How well do first-principles methods describe Mg2GdCu9 (P63/mmc)?

Lattice constant a: calculated: PBE+U 5.048 Å | expt.: 5.02 Å (hexagonal, ordered CeNi3-derived, 300 K, powder x-ray diffraction)
Lattice constant c: calculated: PBE+U 16.23 Å | expt.: 16.21 Å (hexagonal, ordered CeNi3-derived, 300 K, powder x-ray diffraction)
Net moment: calculated: PBE+U 0.614 μB/atom; r2SCAN 0 μB/atom | expt.: 0.5833 μB (saturation moment per atom, single crystal, in a saturating field, magnetisation isotherm)